Simulation summary

- ZnNa2Se2 in P2_1/c, #14: HSE06@PBE computed band gap 2.57 eV; vs experiment: ZnNa2Se2 (Ibam): band gap = 2.9 eV (powder, diffuse reflectance)